DFT results

Al2AsSb (P3m1), (11-20) surface, 8.3 Å film | HSE | surface energy: 0.55 J/m^2
C15 Cr2Nb, Nb-site vanadium, sublattice concentration 1/8 | r²SCAN | unit-cell edge length a: 6.884 angstrom | mean dopant-site bond length (CN = 16): 2.863 angstrom | change in average atomic volume: -1.254 %
F6MnNi (R-3) | GGA-PBEsol | softest optical mode frequency at q = 0 (negative if unstable): 127.5 cm-1
Ge2IrLaSi(100) surface (I4mm), 8.8 Å slab | MS0 (remark: doubtful: it includes the strain energy of another functional's geometry) | surface energy: 1.22 J/m^2
GaHf4Si (I422) | OFR2 | mean atomic volume: 18.7 Å³/atom
FeS2Tl (C2/m) | r²SCAN+rVV10 (remark: not the ground state; doubtful) | mean atomic volume: 21.2 Å³/atom [observed: volume 23.69 Å³/atom (diffraction)]
Mg8Sn2Se5STe4 (Pm) | HSE | calculated bandgap energy: 0.84 eV
Cs2I3K (P-3m1) | PET-OMat-S (machine-learned potential) | mean atomic volume: 55.6 Å³/atom
InZnBr3 (P1), neutral Zn-on-In antisite (site 2 of 2), 30-atom cell | GGA-PBEsol | net μ_spin per cell: 1 Bohr magnetons
Ti4RuFe3 (P4/mmm), (110) surface, 8.4 Å film | HSE | electronic DOS in a window of about ±0.2 eV centered on the Fermi energy: 0.508 states/eV per atom
AsHfSbZr(11-20) surface (P-3m1), 9.7 Å slab | rev-vdW-DF2 | work function φ: 4.18 eV
Hf5In2 (P-1), Ga substituting for In, 1 in 8 | GGA-PBEsol | electronic DOS in a window of about ±0.4 eV centered on the Fermi energy: 0.929 states/eV per atom